First-principles data

With DFT (r2SCAN), we obtain for Pd7Pt4Cu in P-3m1 a net magnetic moment μ of 0.24 Bohr magnetons per atom.
Calculations on CuPtSbO6 in P-31c with DFT (r2SCAN) yield a net magnetic moment μ of 0.22 Bohr magnetons per atom.
With DFT (r2SCAN), we obtain for Cr2CoPt8 in C2/m a net magnetic moment μ of 0.00 Bohr magnetons per atom.
With DFT (r2SCAN), we obtain for CeRh2Si in Cmcm a net magnetic moment μ of 0.20 Bohr magnetons per atom.
With DFT (r2SCAN), we obtain for K2RhS2 in Immm a net magnetic moment μ of 0.00 Bohr magnetons per atom.
With r2SCAN+U, we obtain for Mg6CoMnO8 in P4/mmm a net magnetic moment μ of 0.00 Bohr magnetons per atom.
Calculations on Ba2NpF8 in C2/m with r2SCAN+U yield a net magnetic moment μ of 0.27 Bohr magnetons per atom.
Calculations on cubic Laves phase ScFe2 with DFT (r2SCAN) yield a net magnetic moment μ of 1.11 Bohr magnetons per atom. As measured, ScFe2 (P63/mmc) has a net moment of 0.967 μB/atom (at 4.2 K, by magnetometry).
Calculations on Nb2Mn4Zn3C3 in C2/c with DFT (r2SCAN) yield a net magnetic moment μ of 0.00 Bohr magnetons per atom.
With r2SCAN+rVV10, we obtain for NaNpBr4 in Imma a net magnetic moment μ of 0.00 Bohr magnetons per atom.
Calculations on RbCo2SbCl8 in R-3 with r2SCAN+U+rVV10 yield a net magnetic moment μ of 0.00 Bohr magnetons per atom.
Calculations on Rh2PtIn in I-4m2 with DFT (r2SCAN) yield a net magnetic moment μ of 0.31 Bohr magnetons per atom.
Calculations on Ba6Ga3O in P21 with DFT (r2SCAN) yield a net magnetic moment μ of 0.10 Bohr magnetons per atom.
With r2SCAN+rVV10, we obtain for TlUSe3 in C2/m a net magnetic moment μ of 0.00 Bohr magnetons per atom.
With r2SCAN+rVV10, we obtain for K2TlCuCl6 in I4/m a net magnetic moment μ of 0.01 Bohr magnetons per atom.
With r2SCAN+rVV10, we obtain for Na2UI6 in R-3 a net magnetic moment μ of 0.00 Bohr magnetons per atom.
Calculations on RbNp(AsO4)2 in R-3 with DFT (r2SCAN) yield a net magnetic moment μ of 0.17 Bohr magnetons per atom.
Calculations on SrNi4In2 in I4/mcm with DFT (r2SCAN) yield a net magnetic moment μ of 0.00 Bohr magnetons per atom.
Calculations on GeV4Te4S4 in F-43m with DFT (r2SCAN) yield a net magnetic moment μ of 0.00 Bohr magnetons per atom.
With r2SCAN+rVV10, we obtain for CsCr3Te5 in C2/m a net magnetic moment μ of 1.00 Bohr magnetons per atom.
Calculations on Mo3Cr3Ge2 in Pmm2 with DFT (r2SCAN) yield a net magnetic moment μ of 0.12 Bohr magnetons per atom.
With DFT (r2SCAN), we obtain for SrLaCuSbO6 in Pc a net magnetic moment μ of 0.00 Bohr magnetons per atom.
Calculations on Ce3Al in P21/m with DFT (r2SCAN) yield a net magnetic moment μ of 0.72 Bohr magnetons per atom.
Calculations on CuZn3W4O16 in P2 with DFT (r2SCAN) yield a net magnetic moment μ of 0.04 Bohr magnetons per atom.
Calculations on MgPdF4 in Cmmm with DFT (r2SCAN) yield a net magnetic moment μ of 0.00 Bohr magnetons per atom.
Calculations on Sr2Ca6Mg in P-6m2 with DFT (r2SCAN) yield a net magnetic moment μ of 0.03 Bohr magnetons per atom.
With DFT (r2SCAN), we obtain for MnPt6Ge in P4/mmm a net magnetic moment μ of 0.00 Bohr magnetons per atom.
Calculations on ScFe4B4 in P42/n with DFT (r2SCAN) yield a net magnetic moment μ of 0.00 Bohr magnetons per atom.
With r2SCAN+U, we obtain for W4MoO12 in P1 a net magnetic moment μ of 0.00 Bohr magnetons per atom.
Calculations on GdSbO4 in P21/c with DFT (r2SCAN) yield a net magnetic moment μ of 0.00 Bohr magnetons per atom.
With r2SCAN+rVV10, we obtain for GdSeCl in Pmmn a net magnetic moment μ of 0.00 Bohr magnetons per atom.
With DFT (r2SCAN), we obtain for RaLaZnAmO5 in Fmmm a net magnetic moment μ of 0.67 Bohr magnetons per atom.